DFT results

We ran r2SCAN meta-GGA on a substitutional bismuth impurity at the tellurium site (BiTe) in cubic Be4Te3Se (P-43m) (1 in 12) and found that its substitution energy is 2.6 eV. When a sheet of NbWSn2S8 (Cm) (1 layer) is calculated with DFT-LDA (remark: doubtful: it includes the strain energy of another functional's geometry), the formation energy is -0.5 eV/atom. We ran GGA-PBEsol on the (11-20) surface of Pb2SSe (R-3m) (8.6 Å film) and found that its computed smallest direct gap is 1.268 eV. Measurements on bulk PbS0.5Se0.5 (alloy, Fm-3m) find a band gap of 0.33 eV (300 K). When the (111) surface of Li2O (Fm-3m) (5.3 Å film) is calculated with GGA-PBE, the surface energy is 0.5 J/m2. We ran GFN1-xTB (tight binding) on cubic Si8Ge7C (F-43m) and found that its volume is 21 Å³/atom. When a (10-10) film of YAuSn (about 8 Å thick, with Al for the outermost Sn) is calculated with GGA-PBE, the density of states within about 0.2 eV of the Fermi level is 0.549 states/eV per atom. We ran r2SCAN+rVV10 on a (100)-oriented surface of monoclinic Hf3C2N (C2/m) (13.7 Å film) (remark: doubtful: it includes the strain energy of another functional's geometry) and found that its surface energy is 2.0 J/m2. We ran r2SCAN+rVV10 on a sheet of monoclinic CaCdI4 (P2/m) (4 layers) and found that its ionization energy is 6.8 eV. When a sheet of trigonal WSeTe (P-3m1) (3 layers) is calculated with PBE+D3(BJ) (remark: doubtful), the ionization energy is 4.1 eV. When a substitutional chlorine impurity at the sulfur site (ClS) (site 7 of 7) in trigonal Sn4S7Se (P3m1) (1 in 21) is calculated with PBE+D3(BJ), the lattice constant a is 3.701 Å, the lattice constant c is 23.39 Å, the mean distance from the doped site to its 3 nearest neighbours is 2.776 Å and the change in volume per atom is 1.077 %. When a (10-10)-oriented surface of lonsdaleite Ge (6.9 Å film, hydrogen-capped) is calculated with GGA-PBEsol, the computed smallest direct gap is 0.936 eV. We ran GGA-PBE on a (100)-oriented surface of orthorhombic RuTe2 (10.7 Å film) and found that its surface energy is 1.3 J/m2. We ran GGA-PBEsol on the (001) surface of rutile MoO2 (P42/mnm) (7.9 Å film) (remark: doubtful: the cells may differ in a second way, such as a distortion that only some of them made, so their differences needn't come from the stated change) and found that its density of states within about 0.2 eV of the Fermi level is 0.545 states/eV per atom and its largest spin moment on one atom is 0.000 μB. We ran r2SCAN meta-GGA on a neutral missing niobium atom (VNb) in cubic NbO (Pm-3m) (24-atom cell, O-rich) and found that its formation energy is -2.7 eV. We ran BLYP on a (110)-oriented surface of cubic MnPtSb (F-43m) (4.4 Å film) and found that its work function is 3.9 eV. When a (11-20)-oriented surface of CuPt-ordered InGaSb2 (6.8 Å film) is calculated with PBE+D3 (remark: doubtful: it includes the strain energy of another functional's geometry), the surface energy is 0.5 J/m2.